formula, space group, case, functional, result, lab value
Lu2SiO5, P21/c, "Hf substituting for Lu (site 2 of 2), 1 in 8", DD-r2SCANH, calculated maximum bandgap in the neighbourhood of the Fermi energy 5.129 eV; calculated energy of the lowest unoccupied state relative to the highest occupied state 2.576 eV; net spin magnetic moment per cell 1 μ_B, undoped Lu2SiO5 (C2/c): optical gap = 6.6 eV (8 K)
Pt2S3Se, -, "Rh substituting for Pt (site 3 of 3) in a sheet, 1 in 12", HSE06 hybrid DFT, calculated maximum bandgap in the neighbourhood of the Fermi energy 2.223 eV; calculated energy of the lowest unoccupied state relative to the highest occupied state 0.000 eV, -